DFT results

Task: estimate the DFT-PBE result for hexagonal antiperovskite caesium auride oxide.
Answer: density 4.97 g/cm³ and cohesive energy 2.42 eV/atom

Q: What does DFT-r2SCAN give for NaBaI₃ in #63?
A: The density is 4.45 g/cm³, the energy above competing phases is 1 meV/atom and the cohesive energy is 3.22 eV/atom.

Task: estimate the DFT-PBE result for Na2MgSn in P63/mmc.
Answer: volume 28.2 Å³/atom
As measured, it has a volume of 27.85 Å³/atom (293 K, diffraction).

Q: What does r²SCAN+rVV10 give for ZrTiI₄ in #31?
A: The volume is 31.5 Å³/atom.

Q: What does the learned potential PET-OMATPES, at its own relaxed structure and not DFT's give for Co₇Be₃B₈ in #191?
A: The volume in a learned potential, at its own relaxed structure is 7.50 Å³ per atom, the formation energy in a learned potential, at its own relaxed structures is -0.220 eV per atom and the energy above rivals in a learned potential, at its own relaxed structures is 57 meV per atom.

Task: estimate the DFT-r2SCAN result for Na₂BaVTe₄ in #114.
Answer: density 4.70 g/cm³, energy above competing phases 91 meV/atom, cohesive energy 3.31 eV/atom and states at Fermi level 0.15 per eV per atom

Task: estimate the r²SCAN+rVV10 result for LiInCl₂ in #140.
Answer: formation energy -1.51 eV/atom

Task: estimate the DFT-r2SCAN result for Ta₂W₃C₄ in #194.
Answer: density 15.57 g/cm³, energy above competing phases 109 meV/atom, cohesive energy 8.08 eV/atom and states at Fermi level 0.28 per eV per atom

Q: What does r²SCAN+rVV10 give for AgI (silver monoiodide) in #216?
A: The density is 5.63 g/cm³, the energy above competing phases is 22 meV/atom and the cohesive energy is 2.56 eV/atom.
In experiments on AgI (F-43m), the density is 5.67 g/cm³ (sphalerite). In experiments on AgI (phase not stated), the cohesive energy is 2.3 eV per atom.

Task: estimate the DFT-r2SCAN result for MnNi₆AlH in #99.
Answer: density 7.98 g/cm³, energy above competing phases 18 meV/atom, cohesive energy 4.41 eV/atom and states at Fermi level 0.51 per eV per atom

Q: What does DFT-HSE06 give for CsRbHgCl₄ in #40?
A: The calculated band gap is 4.44 eV.

Task: estimate the DFT-r2SCAN result for Ba₄Zr₅O₁₄ in #65.
Answer: density 6.03 g/cm³, energy above competing phases 33 meV/atom and cohesive energy 6.90 eV/atom

Task: estimate the DFT-r2SCAN result for Sr5CuF12 in Cmm2.
Answer: volume 16.2 Å³/atom

Q: What does r²SCAN+U give for K₆Mn₉Te₄O₂₄ in #2?
A: The calculated least direct gap is 1.67 eV.

Task: estimate the DFT-r2SCAN result for Sr(OH)Br in C2/m.
Answer: formation energy -2.20 eV/atom

Task: estimate the DFT-r2SCAN result for ScWB₄ in #191.
Answer: calculated band gap 0.00 eV

Task: estimate the DFT-PBE result for Cs₄Na₂Se₃ in #12.
Answer: volume 43.6 Å³/atom

Q: What does r²SCAN+U fit to orders give for TlMnO₃ in #12 (transition: Néel)?
A: The Curie-Weiss temperature by the fit to orders is -14 K.

Q: What does DFT-r2SCAN give for Lu3AgAu2In3 in P-62m?
A: The density is 11.59 g/cm³, the energy above competing phases is -16 meV/atom, the cohesive energy is 4.01 eV/atom and the states at Fermi level is 0.27 per eV per atom.

Task: estimate the DFT-r2SCAN result for Hg₃CdSb₄ in #7.
Answer: magnetic moment 0.00 μB/atom

Q: What does DFT-HSE06 give for CuThNTe in #129?
A: The calculated least direct gap is 1.84 eV.

Q: What does DFT-r2SCAN give for LiSbO₃ (lithium metaantimonate) in #15?
A: The density is 5.07 g/cm³, the energy above competing phases is 16 meV/atom and the cohesive energy is 4.37 eV/atom.

Task: estimate the DFT-r2SCAN result for KLu(SO4)2 in C2.
Answer: magnetic moment 0.00 μB/atom

Task: estimate the DFT-PBE result for GdCu3 in Cmcm.
Answer: largest atomic moment 6.94 μB, magnetisation 0.00 T, size of the spin polarisation at Fermi level 0.0 % and lead of parallel spins over the best other order -4 meV per magnetic atom

Q: What does DFT-PBE give for hexagonal lithium cadmium borate?
A: The volume is 11.2 Å³/atom.
Experimentally, LiCdBO3 (P-6) has a volume of 10.83 Å³/atom (diffraction).

Q: What does r²SCAN+rVV10 give for Rb₂SiI₆ in #225?
A: The density is 4.54 g/cm³, the energy above competing phases is 79 meV/atom and the cohesive energy is 2.59 eV/atom.

Task: estimate the r²SCAN+rVV10 result for CsCdAuS₂ in #66.
Answer: magnetic moment 0.00 μB/atom

Q: What does PBE0 give for Li2BeGeO4 in I-4?
A: The calculated least direct gap is 7.30 eV and the density is 3.56 g/cm³.

Task: estimate the DFT-r2SCAN result for Cu₂Nb₃S₆ in #8.
Answer: formation energy -1.08 eV/atom

Q: What does r²SCAN+rVV10 give for Na₂AgSb in #194?
A: The calculated band gap is 0.23 eV.

Task: estimate the DFT-r2SCAN result for (NH4)2CsCr(O2)4 in I-42m.
Answer: calculated band gap 2.51 eV

Q: What does DFT-PBE give for KAu₄Sn₂ in #140?
A: The density is 10.25 g/cm³, the energy above competing phases is 16 meV/atom, the cohesive energy is 3.02 eV/atom and the states at Fermi level is 0.33 per eV per atom.